First-principles data

Calculations on Zr3Pt2NiSi3 in Imm2 (lattice parameters set to Ti3Pt2NiSi3 values) with hybrid DFT (HSE06) yield a calculated VBM–CBM gap of 1.40 eV.
As measured, N2 (Pa-3) has an optical gap of 8.5 eV (film, 6 K, VUV absorption). With HSE06+D3, we obtain for gamma-N a calculated VBM–CBM gap of 9.08 eV.
Calculations on Ti4PtNiAl6 in Imm2 (biaxial ε∥ = +1%, (001) plane) with DFT (r2SCAN) yield a calculated VBM–CBM gap of 0.00 eV.
With HSE06@PBE, we obtain for Zn5SeTe4 in I-4 a calculated VBM–CBM gap of 2.16 eV.